Computed values

CeSbTe, (001) film, about 9 Å thick, with Se for the outermost Te
functional: optPBE-vdW
average DOS within approximately ±0.2 eV of the Fermi level: 2.212 states/eV per atom
spin polarisation of the electronic states near the Fermi level: 88.32 %
largest local magnetic moment (spin contribution): 0.863 Bohr magnetons

V3W2Mo3(100) (Immm), 6.1 Å film
functional: r2SCAN+SOC
calculated band gap: 0.00 eV

La2PdAu3Ge4 (P-4m2), Ga-on-Ge substitution (site 2 of 3), 1 in 16
functional: DFT-HSE06
average DOS within approximately ±0.4 eV of the Fermi level: 0.354 states/eV per atom

Nb5Mo(110) (P4/mmm), 9.2 Å film
functional: DFT-r2SCAN
mean nearest-neighbour distance: 2.714 Å
slab thickness between the outermost nuclei: 6.785 Å
smallest interatomic separation: 2.676 Å

Ti3Ir2Ge3 (P-62m), (10-10) surface, 18.3 Å film
functional: SOGGA
workfunction: 4.62 eV

TiPt3Te8 (P-3m1)
functional: DFT-r2SCAN
average DOS within approximately ±0.4 eV of the Fermi level: 0.505 states/eV per atom

CrFeNi14 (P4/mmm), Pd substituting for Ni (site 1 of 5), 1 in 28
functional: DFT-r2SCAN
a-axis length: 4.982 Å
lattice parameter c: 7.041 Å
⟨dNN⟩ (dopant site, 12-fold coordination): 2.534 Å
relative change in volume per atom: 1.540 %

Sn3Si5C4Ge4 (Cm)
functional: DFT (LDA)
average DOS within approximately ±0.4 eV of the Fermi level: 0.088 states/eV per atom

Ti4Cu2O (Fd-3m), Ir-on-Cu substitution, 1 in 8
functional: MACE-MPA-0 (machine-learned potential)
energy of substitution: -1.62 eV

Cs2TlTiCl6 (R-3), neutral Cl vacancy, 30-atom cell, from the pure elements
functional: DFT-PBEsol
formation energy: 2.97 eV

σ-Ni2P2O7(010), 9.8 Å film
functional: HISS
remark: not the ground state
net magnetization: 0.36 μB/atom

ilmenite ZnSnO3, Fe-on-Zn substitution, 1 in 8
functional: DFT-r2SCAN
remark: doubtful
calculated largest spacing between adjacent energy levels near the Fermi level: 1.282 eV
expt.: undoped ZnSnO3 (R-3): band gap = 3.7 eV (powder, optical absorption)

MgScZnIn (F-43m)
functional: HISS
average DOS within approximately ±0.2 eV of the Fermi level: 0.285 states/eV per atom
Fermi velocity averaged over the Fermi surface: 7.064 10⁵ m/s

La5Ag2Sb (I4/mcm), neutral Ag vacancy, 32-atom cell, from the pure elements
functional: DFT-r2SCAN
formation energy: 1.04 eV

Ba2Pd6SiAs (R-3m), neutral Ba vacancy, 30-atom cell
functional: DFT-HSE06
average DOS within approximately ±0.4 eV of the Fermi level: 0.246 states/eV per atom

AgSbSe (Pnma), (010) surface, 10.7 Å film
functional: DFT-r2SCAN
workfunction: 4.92 eV

Ca3TeO6 (P21/c), P substituting for O (site 2 of 3), 1 in 24
functional: DFT-PBEsol
energy of substitution: 6.50 eV

Ta3VMn2Os2 (I4mm)
functional: MACE-MPA-0 (machine-learned potential)
mean atomic volume: 14.7 Å^3/atom

Ir3Ni (P-6m2), (11-20) surface, 8.1 Å film
functional: MS-B86bl
workfunction: 4.78 eV

Ca5PdGa2 (Fmmm), Cd-on-Ga substitution, 1 in 8
functional: DFT-PBEsol
average DOS within approximately ±0.4 eV of the Fermi level: 0.765 states/eV per atom

SrCuMnTe3 (P2_1/m)
functional: PBEsol+DMFT
largest screened d-shell local moment in the paramagnetic phase: 4.137 Bohr magnetons
maximum equal-time d-shell moment: 4.217 Bohr magnetons

BiSF (P3m1)
functional: mBEEF
remark: doubtful: it includes the strain energy of another functional's geometry
formation energy from the elements: -1.21 eV per atom

Sn2PtS4Se2 (Cm), freestanding sheet, 1 layer
functional: r2SCAN+D3(BJ)
CBM effective mass: 0.79 m_e

Cs3Au2Br (P4/mmm), (101) surface, 8.0 Å film
functional: DFT-HSE06
electron affinity (EA): 1.58 eV